HSE06+D3(BJ) gives Cu₂VS₄ [P4̄2m] (+0.8% biaxial strain parallel to (001)) a DOS near E_F (about ±0.2 eV) of 0.583 states/eV per atom, an E_strain of 0.779 meV atom⁻¹ and an average in-plane stress (σ_xx + σ_yy)/2 (tensile > 0) of 0.859 GPa.

HISS+SOC gives TaNbVN₃ [P3] a calculated E_g of 0.0 eV.

DD-RSH-CAM gives ScInN2 [R-3m] (at 9 GPa) a calculated minimum direct energy gap of 3.968 eV.

PET-OMAD-S (machine-learned potential) gives TiPtCu₂ [I4/mmm] (remark: without LO-TO splitting) a highest phonon wavenumber at q = 0 (without LO–TO splitting) of 252 cm-1.

GLLB-SC predicts that ZnAl₂GeN₄ [I4̄2m] has a calculated minimum direct energy gap of 4.522 eV.

PET-OMat-S (machine-learned potential) gives ScHfZnCd [P4mm] a lowest zone-center optical phonon frequency (negative if imaginary) of 100.8 cm-1.

DFT-PBEsol gives ZnO ([0001], [112̄0] shear strain component = +4.5%) (remark: without LO-TO splitting) a highest phonon wavenumber at q = 0 (without LO–TO splitting) of 531 cm-1. Experimentally, unstrained ZnO (P63mc) has a highest zone-centre phonon of 551.7 cm⁻¹ (single crystal, 10 K, inelastic neutron scattering).

DFT-r2SCAN gives SrMgAgBi [F4̄3m] a lowest zone-center optical phonon frequency (negative if imaginary) of 56.18 cm-1.

DFT-PBEsol predicts that Rh₂PtGa [P4/mmm] has a mean ρ_0 × λ over crystal directions of 7.982 10⁻¹⁶ Ω m², a ρ_0λ within the basal plane of 8.563 10⁻¹⁶ Ω m², a ρλ along the c-axis of 7.027 10⁻¹⁶ Ω m², a Poisson's ratio from the Hill-averaged bulk and shear moduli of 0.342, an aggregate compressional wave velocity V_P of 5.098 km/s and an aggregate shear-wave velocity V_S of 2.498 km/s.

DFT-HSE06 gives BeCd₃Se₂Te₂ [Fmm2] (remark: doubtful: it includes the strain energy of another functional's geometry) an energy relative to the composition-weighted average of Be₂SeTe and Cd₂SeTe in their P4̄m2 forms of 21.17 meV atom⁻¹.

DFT-r2SCAN gives Pb4Ge2SeTe5 [P3m1] a formation energy from the elements of -0.3 eV/atom.

DFT-PBEsol gives Si₃Ge [C2/m] a calculated E_g of 0.2 eV.